* Ho₆WO₁₂ (space group R3̄): DFT (r2SCAN) volume 13.2 Å³/atom; vs lab value: volume 13.48 Å³/atom (diffraction)
* LiAg₆F₁₂ (space group R3̄): DFT (r2SCAN) volume 13.9 Å³/atom
* Li6Ir2Zn (space group R-3m): DFT (r2SCAN) volume 13.3 Å³/atom
* CaSnF4 (space group P4/mmm): hybrid DFT (HSE06) volume 15.1 Å³/atom